First-principles data

rVV10 gives tetragonal Y4Ca [I4/m] a density of states within about 0.2 eV of the Fermi energy of 1.843 states/eV per atom.
r2SCAN gives hexagonal GaZnAu [P-62m] a calculated bandgap energy of 0.0 eV.
r2SCAN gives magnesium metasilicate ilmenite a bulk modulus of 216 GPa. Experimentally, it has a bulk modulus of 208 GPa (Brillouin scattering).
LDA predicts that rhombohedral antimony selenobromide (SbSeBr) [R3m] has an atomic volume of 28 Å^3/atom.
r2SCAN gives tetragonal SnTi2 [I4/mmm] (+3.6% shear strain between [001] and [100]) a min. optical phonon freq. at Γ (imag. as negative) of 187.4 1/cm.
WC predicts that orthorhombic Ga2VTa [Amm2] has a density of states within about 0.2 eV of the Fermi energy of 0.354 states/eV per atom and a mean Fermi speed of 3.486 10⁵ m/s.
PBEsol predicts that full-Heusler NbFe2Al [Fm-3m] (+1% biaxial strain in the (110) plane) has an atomic volume of 13 Å^3/atom.
r2SCAN predicts that rhombohedral CuNiSr2 [R3m] has a calculated bandgap energy of 0.0 eV.
MACE-MPA-0 (machine-learned potential) predicts that tetragonal Sn2InAu [P4mm] has a min. optical phonon freq. at Γ (imag. as negative) of 18.68 1/cm.
HSE06 predicts that In2Sb [P63/mmc] (on the lattice of In2Bi) (remark: doubtful) has a density of states within about 0.2 eV of the Fermi energy of 0.361 states/eV per atom.
MACE-MPA-0 (machine-learned potential) predicts that KBa2InBr6 [R3] has an elastic stiffness constant C44 of 5.76 GPa, a Poisson's ratio νH in the Hill approximation of 0.381, a vL (polycrystal) of 2.532 km/s, an aggregate shear-wave velocity VS of 1.109 km/s and a Debye temperature from elastic constants of 105.2 K.
r2SCAN predicts that tetragonal TiKF2Br2 [P4/mmm] (remark: doubtful: the run may have ended in a false, metastable or unconverged electronic or spin state) has a density of states within about 0.4 eV of the Fermi energy of 0.374 states/eV per atom and a largest normal-mode wavenumber at the simulation cell's Brillouin-zone center of 526.6 1/cm.
PBEsol gives zinc-blende beryllium selenide (-0.8% biaxial strain in the (110) plane) a calculated Eg (direct) of 4.317 eV. In experiments on unstrained BeSe (zincblende, F-43m), the smallest direct gap is 5.5 eV (direct gap at zone centre).
r2SCAN predicts that TlInBr3 [R3] has a bulk modulus of 15 GPa.
r2SCAN predicts that chalcopyrite copper gallium telluride [I-42d] (+1% uniaxial strain along [100]) (remark: without LO-TO splitting) has an ω_max(Γ) of 204 1/cm.
HSE06 predicts that orthorhombic SnInAg [Amm2] (remark: doubtful: it includes the strain energy of another functional's geometry) has a formation energy of 0.0 eV per atom.